SiAs4S8 (space group F-43m, no. 216) by r2SCAN+rVV10, without spin-orbit coupling, over all directions → effective mass of electrons 0.36 m₀
Y3VO6 (space group Cmc21) by HSE06 → volume 13.3 Å³ per atom
SrMg2Ga2N4 (space group C2/m) by HSE06 → calculated band gap 2.83 eV
LaCuSi (space group P6_3/mmc, no. 194) by r²SCAN → net magnetic moment μ 0.00 μB/atom
Li3CuV4O12 (space group C2, no. 5) by r²SCAN → density 3.44 g cm⁻³, ΔE vs. competing phases 23 meV per atom, cohesive energy (E_coh) 5.43 eV per atom
CuAsSe (space group Pbcn) by HSE06 → calculated E_g^dir 0.63 eV
Fe5Co3 (space group Pn-3m, no. 224), along: 1 0 0 by r²SCAN → theoretical tensile strength along a cube axis 15.2 GPa, elongation at peak tensile stress 18 %
Pt2Te (space group P63/mmc) by r²SCAN → ΔH_f -0.19 eV per atom
La4MgMo2O12 (space group P-1, no. 2) by r2SCAN+U → calculated E_g^dir 1.56 eV
(221)-oriented Ti2TaGe2 surface (space group P4/mbm, no. 127) by r²SCAN → workfunction 4.25 eV
MgBeTe2 (space group I-42d, no. 122) by derived from r2SCAN and from diffusion Monte Carlo on cohesion (with LDA's fixed nodes) → DMC cohesive energy density 0.115 eV/Å³
SrLaMnSbO6 (space group P2_1, no. 4) by r²SCAN → maximum altermagnetic spin splitting 0.02 eV, average altermagnetic spin splitting 0.004 eV, energy of the lowest non-altermagnetic order relative to the lowest altermagnetic order 0.2 meV per magnetic atom
(100)-oriented diindium trisulfide surface (space group Cc, no. 9) by r²SCAN (remark: perhaps lowered by a distortion) → E_surf 0.43 J/m^2
FeCoB2 (space group P21/m) by r²SCAN → density 7.24 g cm⁻³, ΔE vs. competing phases 39 meV per atom, DOS at E_F 0.46 per eV per atom
(11-23)-oriented CdAlSbTe surface (space group R3m, no. 160) by r²SCAN → E_surf 0.19 J/m^2
stannic fluoride (space group I4/mmm, no. 139) by r2SCAN+rVV10 → net magnetic moment μ 0.00 μB/atom
Sc2TeSe2 (space group Fddd), light: lamp, lifetime: 1, gap: HSE06, bands: semilocal by HSE06, with r2SCAN's spin-orbit correction → calculated absorber band gap in the cell 0.63 eV
Na3Au3As2 (space group R-3m, no. 166) by r2SCAN+rVV10 → volume 22.4 Å³ per atom
NaMn3V4O12 (space group Im-3, no. 204) by PBEsol+DMFT at 600 K → DMFT magnetic-ion character of the band-edge states (lesser of the two edge values, 0 if there is no gap or a broad band defines it) 0.00 %
Ti3AlN (space group Pm-3m, no. 221) by the RPA on formation and cohesion (on r2SCAN's orbitals) → RPA cohesive energy 5.29 eV per atom
Zn3Al2S6 (space group R3, no. 146) by r²SCAN → ΔH_f -1.10 eV per atom
CuMn2(PO4)2 (space group P-1) by r2SCAN+U → volume 11.8 Å³ per atom
Ba2Bi2O5 (space group P2_1/c, no. 14) by G₀W₀@HSE06 → smallest direct quasiparticle gap from G0W0 on top of HSE06 3.70 eV, excess of the smallest direct quasiparticle bandgap over the fundamental one in one-shot GW from HSE06 0.11 eV
Ba4Nb4O11 (space group P4/mmm, no. 123) by isotropic Eliashberg theory in r2SCAN → isotropic Eliashberg T_c (r2SCAN) 0.0 K
MgHgTe2 (space group R3m), (10-14) surface by r²SCAN → E_surf 0.31 J/m^2
Cr3Si (space group Pm-3n), (211) surface, no spin by PBEsol → E_surf 3.31 J/m^2
BaLaF5 (space group P21/m) by G₀W₀@r2SCAN (with r2SCAN's spin-orbit coupling added) → smallest direct bandgap in single-shot GW (G₀W₀) with spin–orbit effects 11.45 eV, calculated difference between the direct and fundamental band gaps (G0W0+SOC) 0.01 eV
palladium(II) selenite (space group P2_1/m, no. 11) by vdW-DF3-opt2 → calculated band gap 1.06 eV; vs measured: PdSeO3 (P21/m): optical gap = 2.71 eV (nanostructure, 2 layers, UV-vis absorption)
elpasolite Cs2NaYF6 (space group Fm-3m) by HSE06 → calculated E_g^dir 9.45 eV
(011)-oriented Na2NiSe2 surface (space group Cmc2_1, no. 36), nonmagnetic calculation by r²SCAN (remark: may be polar) → E_surf 0.50 J/m^2
Pd5P (space group C2/m) by r²SCAN → G 31 GPa, E 86 GPa
TiCr2Ni9 (space group P4/mmm, no. 123) by PBEsol → volume 10.9 Å³ per atom